Within HSE06@PBE, magnesium niobate [No. 14] is found to have a calculated band-gap energy of 5.2 eV. Experiment gives MgNb2O6 (Pbcn) an optical gap of 4.2 eV (single crystal, 15 K, optical absorption edge). orthorhombic iron ditelluride (-1% strain applied along the [010] axis) was studied in PET-OMat-S (machine-learned potential), where its lowest Γ-point phonon frequency excluding acoustic modes (imaginary reported as negative) equals 99.21 1/cm. Ga4Mo [No. 71] was studied in r2SCAN meta-GGA (remark: doubtful), where its density of electronic states g(E) within roughly 0.2 eV on either side of the Fermi level equals 0.184 states/eV per atom. Within SevenNet-0 (machine-learned potential), BiAgO2 [No. 166] is found to have an atomic volume of 19 Å^3/atom. Within DFT-LDA, Ti3SrBa2O9 [No. 164] is found to have a calculated E_g^dir of 1.883 eV. Within PBE+D3(BJ), SnSTe [No. 186] (remark: doubtful: it relaxed to a cell whose proportions differ from the given one's by over 8%) is found to have a density of electronic states g(E) within roughly 0.2 eV on either side of the Fermi level of 0.693 states/eV per atom. Ti2AlAgO6 [No. 123] was studied in SevenNet-0 (machine-learned potential), where its ΔE_f equals -2.0 eV/atom. Within DFT (PBE), Pb2SSe [Pmm2] (+1% uniaxial strain along [010]) is found to have a strain energy per atom of 0.921 meV/atom and a σ (uniaxial, tension positive) of 1.054 GPa. Within DFT (PBE), InAlP2 [P-4m2] (-1% uniaxial strain along [110]) is found to have an atomic volume of 23 Å^3/atom. Within DFT (PBEsol), NbGaSr2O6 [No. 123] is found to have an atomic volume of 12 Å^3/atom. Within TPSS, BiBa4Sb [No. 107] (-2% biaxial strain parallel to (001)) (remark: doubtful) is found to have a density of electronic states g(E) within roughly 0.2 eV on either side of the Fermi level of 0.662 states/eV per atom. Within MACE-MPA-0 (machine-learned potential), SiWO5 [Amm2] is found to have a lowest Γ-point phonon frequency excluding acoustic modes (imaginary reported as negative) of -130.5 1/cm. CdMgAsCl [No. 156] was studied in WC, where its calculated band-gap energy equals 0.0 eV. Within DFT (PBEsol), Cu2CdSnO4 [C2/m] (-1.2% biaxial strain in the (100) plane) (remark: doubtful: the gap is so narrow that the bands may be crossed or inverted) is found to have a calculated E_g^dir of 0.400 eV. Within DFT (PBEsol), ordered Hf0.125Zr0.75Ti0.125N [No. 10] is found to have a ΔE_f of -2.0 eV/atom. gamma-In2Se3 [P61] was studied in DFT (PBE), where its calculated band-gap energy equals 1.1 eV. As measured, it has a band gap of 1.81 eV (γ). zinc blende gallium nitride [No. 216] (uniaxial ε_[111] = +2.25%, ε_⊥ = 0) was studied in DFT (PBE), where its mean NN distance equals 1.980 Å, its minimum distance from Ga to its nearest neighbors equals 1.980 Å and its longest center-to-vertex distance in the Ga coordination polyhedron equals 2.000 Å. Within DFT (PBE), MoNb [No. 65] (at a pressure of 16 GPa) is found to have an atomic volume of 16 Å^3/atom. Al4GaYN6 [No. 8] (+4.5% biaxial strain parallel to (100)) was studied in DFT (PBE), where its m_e* equals 0.29 m_e. Within DFT (PBE), vacancy-ordered double perovskite cesium hexachloroplumbate(IV) is found to have an a-axis length of 10.82 Å, a density ρ of 3.600 g/cm^3, a mean NN distance of 2.852 Å, a minimum distance from Cl to its nearest neighbors of 2.573 Å and a longest center-to-vertex distance in the Cl coordination polyhedron of 2.573 Å. When it is measured, a = 10.42 Å (K2PtCl6 type). Within DFT (PBEsol), ZrNb2CN2 [No. 139] is found to have an atomic volume of 11 Å^3/atom. Ni6Ca2P5 [No. 139] was studied in DFT (PBE), where its calculated band-gap energy equals 0.0 eV. zinc monoantimonide [No. 191] was studied in PET-MAD-S 1.6 (machine-learned potential), where its atomic volume equals 23 Å^3/atom. In experiments on ZnSb (Pbca), the volume is 24.41 Å³/atom (diffraction). Zr2CN [No. 166] was studied in PW91, where its density of electronic states g(E) within roughly 0.4 eV on either side of the Fermi level equals 0.250 states/eV per atom.